DFT results

formula & space group & system & functional & remark & result & measured \\
\hline
27H-SiC & P3m1 & +0.5% strain applied along the [11-20] axis & PBEsol & - & volume 10.4 Å³ per atom & unstrained SiC (R3m): volume 10.33 Å³/atom (diffraction) \\
Fe1 Mn1 S2 & P-4m2 & - & LDA & doubtful & lowest optical phonon at the zone centre (negative if imaginary) 242.1 cm⁻¹ & - \\
Nb1 O4 Tl3 & I-42m & - & r2SCAN & - & formation energy -1.67 eV per atom & - \\
Hg1 Pb1 S2 & P3m1 & - & PET-OMat-S (machine-learned potential) & - & volume 27.7 Å³ per atom & - \\
Sr2CaMgCl8 & Cmmm & - & mBJ & - & calculated smallest direct gap 6.572 eV & - \\
Fe1 Ga1 Y1 & P4/nmm & (110) plane strained biaxially by +1% & r2SCAN & - & reflectance at 589 nm 47.70 %; refractive index at 589 nm 2.585; extinction coefficient at 589 nm 2.630; refractive index at 193 nm 1.548; extinction coefficient at 193 nm 1.903 & - \\
Pb2SnO4 & Pnma & - & r2SCAN & - & hole mass (harmonic mean over directions) 2.159 m_e & - \\
Al5 As4 Bi1 & I-4 & - & GFN1-xTB (tight binding) & - & shear modulus (Hill average) 21.26 GPa; Young's modulus (Hill average) 56.34 GPa; elastic constant C11 77.60 GPa; elastic constant C12 38.89 GPa; elastic constant C13 44.37 GPa; elastic constant C33 72.05 GPa & - \\
Br1 Cr1 Se1 & C2/m & - & rVV10 & - & formation energy -0.75 eV per atom & - \\
Nb2 V2 W1 & R-3m & - & MACE-MPA-0 (machine-learned potential) & without LO-TO splitting & highest zone-center phonon 242 cm⁻¹ & - \\
Pd2 S2 Se1 Te1 & P1 & (001) plane strained biaxially by +1% & HSE06 & - & calculated band gap 0.99 eV & - \\
Au1 Sb1 Zr1 & Pnma & - & PET-OMat-S (machine-learned potential) & - & lowest optical phonon at the zone centre (negative if imaginary) 30.14 cm⁻¹ & - \\